Calculated properties

| Crystal | Symmetry | Case | experiment | Method | Remark | Result |
|---|---|---|---|---|---|---|
| Rb$_{3}$CuO$_{2}$ | P2$_{1}$/c | gap: HSE06, wavelength: 589, thickness: 500 | - | r²SCAN with independent particles and HSE06's gap, where absorption reaches 1 per μm | 0.57 eV above the gap | photon energy at which the absorption coefficient reaches 1 μm⁻¹ 3.63 eV |
| Sb$_{2}$(SeO$_{3}$)$_{3}$ | P2$_{1}$/c | - | - | hybrid DFT (HSE06) | - | volume per atom 17.9 Å3/atom |
| Ta$_{4}$Ir | I4/m | - | - | DFT (r2SCAN) | - | bulk modulus B$_{0}$ 240 GPa |
| Cu5Ge2Se7 | C2 | (112) surface | - | DFT (r2SCAN) | - | surface formation energy 0.45 J/m² |
| Bi$_{7}$AuAs$_{8}$S$_{24}$ | P1 | - | - | r²SCAN+rVV10 | - | crystallographic density D$_{x}$ 5.27 g/cc; energy above the convex hull of competing phases 67 meV per atom; E$_{coh}$ 3.22 eV per atom |
| La$_{3}$AgSiS$_{7}$ | P6$_{3}$ | - | volume = 22.67 Å³/atom (293 K, diffraction) | r²SCAN+rVV10 | - | volume per atom 22.8 Å3/atom |
| Sb$_{2}$TeSe$_{2}$ | R3m | - | - | the RPA on parting layers (on PBEsol's orbitals, with r²SCAN+rVV10's spacing and relaxation) | - | ACFDT-RPA exfoliation energy E$_{exf}$ 21.3 meV Å⁻² |
| GdNiGa4 | Cmcm | - | - | DFT (r2SCAN) | - | bulk modulus B$_{0}$ 95 GPa |
| strontium oxyorthosilicate (Sr$_{3}$SiO$_{5}$) | I4/mcm | - | - | DFT (r2SCAN) | - | crystallographic density D$_{x}$ 4.83 g/cc; energy above the convex hull of competing phases 11 meV per atom; E$_{coh}$ 5.89 eV per atom |
| TiPd2Be | P4/mmm | neutral Pd vacancy | - | DFT (r2SCAN) | - | change in net magnetic moment per vacancy 0.45 μ_B |
| tetraboron carbide (B$_{4}$C) | Cm | Fe at the C position | - | the study of a defect (r²SCAN, against HSE06's band edges) | - | defect formation energy for a midgap Fermi level, minimized over the allowed atomic chemical potentials 3.66 eV |
| (10-1)-oriented Co$_{3}$Sn$_{5}$Si surface | C2/m | - | - | DFT (r2SCAN) | - | surface formation energy 0.83 J/m² |
| CaSnO3 | Cmcm | - | - | r²SCAN's bands and phonons, by Fröhlich's formula | - | larger of the electron and hole Fröhlich coupling constants, using r2SCAN phonons 5.5 |
| InGa$_{2}$AlO$_{6}$ | C2/c | - | - | hybrid DFT (HSE06) | - | calculated band gap 3.82 eV |
| Sr2YTaO6 | P21/c | - | - | DFT (r2SCAN) | - | crystallographic density D$_{x}$ 6.38 g/cc; energy above the convex hull of competing phases -45 meV per atom; E$_{coh}$ 6.74 eV per atom |
| U$_{2}$Pt$_{2}$Sn | P4$_{2}$/mnm | - | - | DFT (r2SCAN) | the magnetic order is undecided | net spin moment 0.02 μ_B/atom |
| Bi24Ga7AsO48 | Cm | - | - | r²SCANh | - | calculated SOC-corrected band gap 2.65 eV; crystallographic density D$_{x}$ 8.41 g/cc; energy above the convex hull of competing phases 76 meV per atom |
| CdAlSbSe | Pca2$_{1}$ | - | - | DD-RSH-CAM with spin-orbit coupling | - | calculated band gap 1.87 eV |
| Ti$_{3}$B$_{4}$ | Immm | - | - | DFT (r2SCAN) | - | formation energy -0.99 eV per atom |
| CaY2O4 | Fd-3m | - | - | the study of doping limits (r²SCAN, against HSE06's band edges) | - | E$_{CBM}$ − E$_{pin}$ for n-type doping 0.40 eV; VBM-referenced Fermi energy at the hole-doping limit 1.89 eV |
| Cs2NaLaH6 | Fm-3m | - | - | r²SCAN+U ΔSCF, scaled to measurement | - | estimated position of the lowest-energy 4f–5d absorption of trivalent cerium 2.22 eV |
| Mn6Fe7 | R-3m | (02-21) surface | - | DFT (r2SCAN) | - | surface formation energy 2.17 J/m² |
| (0001)-oriented Na$_{2}$Sn$_{2}$Ge$_{2}$O$_{7}$ surface | P-3 | - | - | DFT (r2SCAN) | - | ionization energy 4.24 eV |
| La$_{2}$SnO$_{5}$ | Pnma | - | - | hybrid DFT (HSE06) | - | volume per atom 16.3 Å3/atom |
| Sr2NiO3F | I4mm | - | - | DFT (r2SCAN) | - | G-modulus 60 GPa; modulus of elasticity 153 GPa |
| Mn$_{3}$O$_{2}$F$_{4}$ | P4$_{2}$/mnm | - | - | r²SCAN+U | - | largest atomic magnetic moment 4.25 μ_B; magnetization 0.00 T; energetic preference for ferromagnetism over the lowest-lying alternative ordering -16 meV per magnetic atom |
| rubidium tetrafluoridobromate(III) (RbBrF$_{4}$) | I4/mcm | - | - | r²SCAN+U | - | elongation of the equilibrium morphology 1.391; flatness of the Wulff construction 1; largest {hkl} Wulff area fraction 57 %; Wulff-averaged surface energy 0.16 J/m²; E$_{form}$ (5 nm NP) -1.727 eV per atom; Wulff shape sphericity Ψ 0.89 |
| In$_{2}$TeS$_{2}$ | I4$_{1}$md | - | - | r²SCAN+rVV10 | - | G-modulus 13 GPa; modulus of elasticity 33 GPa |
| Zr4CuGe | I422 | - | - | DFT (r2SCAN) | - | surface energy γ of the lowest-energy face in its most stable termination 1.79 J/m² |
| (310)-oriented Pr2HoSi2 surface | P4/mbm | - | - | DFT (r2SCAN) | - | vacuum work function 3.28 eV |
| (0001)-oriented Nb$_{2}$SnB surface | P6$_{3}$/mmc | - | - | RPA, on RPBE's structures | - | ΔE$_{ads}$ of CO at the RPA level -2.30 eV |
| ScZr5N4 | C2/m | - | - | DFT (PBEsol) | - | G-modulus 93 GPa; modulus of elasticity 238 GPa |